Benchmark for LiAuF4 (C2/c)

Volume
- calculated, r2SCAN: 12.81 Å³/atom
- measured: 12.22 Å³/atom (diffraction)